Within r²SCAN+D3(BJ), W2VS3Se3 (space group Cm) (-1.5% biaxial strain in the (100) plane) is found to have a lattice parameter a of 15.59 Å, a b of 3.194 Å, a c-axis lattice parameter of 7.238 Å, a theoretical density of 7.460 g/cm3, a mean distance to the closest neighbouring atom of 2.410 Å and a smallest first-neighbour distance of tungsten of 2.381 Å.
Nb3Si2 (space group P4/mbm) was studied in DFT-r2SCAN, where its lattice parameter a equals 6.726 Å, its c-axis lattice parameter equals 3.503 Å, its theoretical density equals 7.018 g/cm3, its mean distance to the closest neighbouring atom equals 2.534 Å, its smallest first-neighbour distance of silicon equals 2.420 Å and its maximum distance from Si to its first-shell neighbors equals 2.685 Å.
Ir6LiAl5 (space group Cmmm, orthorhombic) (+1% strain applied along the [001] axis) was studied in DFT-r2SCAN, where its lattice parameter a equals 4.193 Å, its b equals 12.57 Å, its c-axis lattice parameter equals 6.027 Å, its theoretical density equals 13.54 g/cm3, its mean distance to the closest neighbouring atom equals 2.563 Å and its smallest first-neighbour distance of lithium equals 2.587 Å.
Within DFT-r2SCAN, γ′-Co4N (pressure: 8 GPa) is found to have a lattice parameter a of 3.669 Å, a theoretical density of 8.399 g/cm3, a mean distance to the closest neighbouring atom of 1.986 Å, a smallest first-neighbour distance of nitrogen of 1.834 Å, a maximum distance from N to its first-shell neighbors of 1.834 Å and a dilatation ΔV/V of -3.189 %. In experiments on Co4N (Pm-3m) at ambient pressure, a = 3.738 Å.
Within DFT-r2SCAN, Hg3Zn5S6Te2 (space group P3m1, trigonal) (+1% strain applied along the [0001] axis) is found to have a lattice parameter a of 4.065 Å, a c-axis lattice parameter of 27.06 Å, a theoretical density of 5.902 g/cm3, a mean distance to the closest neighbouring atom of 2.426 Å, a smallest first-neighbour distance of sulfur of 2.307 Å and a maximum distance from S to its first-shell neighbors of 2.562 Å.
AgAlO2 (space group P63/mmc, hexagonal) ((11-20) in-plane biaxial strain of +1.2%) was studied in DFT-HSE06, where its lattice parameter a equals 2.910 Å, its c-axis lattice parameter equals 12.36 Å, its theoretical density equals 6.166 g/cm3, its mean distance to the closest neighbouring atom equals 1.974 Å, its smallest first-neighbour distance of aluminum equals 1.922 Å and its maximum distance from Al to its first-shell neighbors equals 1.945 Å. When unstrained AgAlO2 (P63/mmc) is measured, a = 2.896, c = 12.219 Å (structure determination).
rock-salt HgSe (space group Fm-3m) (at 4.5 GPa) was studied in DFT-r2SCAN, where its lattice parameter a equals 5.639 Å, its theoretical density equals 10.36 g/cm3, its mean distance to the closest neighbouring atom equals 2.820 Å, its smallest first-neighbour distance of selenium equals 2.820 Å, its maximum distance from Se to its first-shell neighbors equals 2.820 Å and its dilatation ΔV/V equals -5.665 %. When HgSe (tiemannite, F-43m) at ambient pressure is measured, the density is 8.266 g/cm³.
Within DFT-r2SCAN, Fe11Si (space group Cmmm, orthorhombic) (pressure: 9 GPa) is found to have a lattice parameter a of 3.969 Å, a b of 11.93 Å, a c-axis lattice parameter of 5.591 Å, a theoretical density of 8.059 g/cm3, a mean distance to the closest neighbouring atom of 2.420 Å and a smallest first-neighbour distance of iron of 2.414 Å.
Hf2Zr2Se7Te (space group Pm) (+0.75% uniaxial strain along [100]) was studied in HSE06+D3, where its lattice parameter a equals 6.589 Å, its b equals 3.785 Å, its c-axis lattice parameter equals 12.81 Å, its theoretical density equals 6.343 g/cm3, its mean distance to the closest neighbouring atom equals 2.683 Å and its smallest first-neighbour distance of hafnium equals 2.643 Å.
Within DFT-r2SCAN, Sn4Zn2S3Se3 (space group C2/m, monoclinic) (pressure: 6 GPa) is found to have a lattice parameter a of 20.49 Å, a b of 3.897 Å, a c-axis lattice parameter of 6.763 Å, a theoretical density of 6.116 g/cm3, a mean distance to the closest neighbouring atom of 2.704 Å and a smallest first-neighbour distance of sulfur of 2.513 Å.
SrSn3Ti4O12 (space group Amm2, orthorhombic) (pressure: 16 GPa) was studied in DFT-r2SCAN, where its lattice parameter a equals 7.626 Å, its b equals 7.591 Å, its c-axis lattice parameter equals 7.845 Å, its theoretical density equals 6.049 g/cm3, its mean distance to the closest neighbouring atom equals 1.955 Å and its smallest first-neighbour distance of tin equals 2.252 Å.
Cd2HfZrN4 (space group P2/m) was studied in DFT-r2SCAN, where its lattice parameter a equals 5.720 Å, its b equals 3.302 Å, its c-axis lattice parameter equals 5.738 Å, its theoretical density equals 8.944 g/cm3 and its mean distance to the closest neighbouring atom equals 2.279 Å.
Within HSE06+D3, Hf4ZrS6Se4 (space group P3m1) is found to have a lattice parameter a of 3.672 Å, a c-axis lattice parameter of 30.78 Å, a theoretical density of 6.067 g/cm3, a mean distance to the closest neighbouring atom of 2.571 Å, a smallest first-neighbour distance of zirconium of 2.545 Å and a maximum distance from Zr to its first-shell neighbors of 2.675 Å.
Within DFT-r2SCAN, W3MoGe2Si6 (space group Pm, monoclinic) (+3% strain applied along the [010] axis) is found to have a lattice parameter a of 4.546 Å, a b of 4.719 Å, a c-axis lattice parameter of 7.905 Å, a theoretical density of 9.412 g/cm3, a mean distance to the closest neighbouring atom of 2.581 Å and a smallest first-neighbour distance of molybdenum of 2.589 Å.
Sn2S3Se (space group C2/m, monoclinic) ((001) in-plane biaxial strain of +1%) was studied in r²SCAN+D3(BJ), where its lattice parameter a equals 16.30 Å, its b equals 3.741 Å, its c-axis lattice parameter equals 12.45 Å, its theoretical density equals 4.666 g/cm3, its mean distance to the closest neighbouring atom equals 2.583 Å and its smallest first-neighbour distance of tin equals 2.545 Å.
Within DFT-HSE06, Lu8O8H7F (space group R3m, rhombohedral) is found to have a lattice parameter a of 7.384 Å, a c-axis lattice parameter of 18.20 Å, a theoretical density of 9.009 g/cm3, a mean distance to the closest neighbouring atom of 2.210 Å, a smallest first-neighbour distance of hydrogen of 2.245 Å and a maximum distance from H to its first-shell neighbors of 2.643 Å.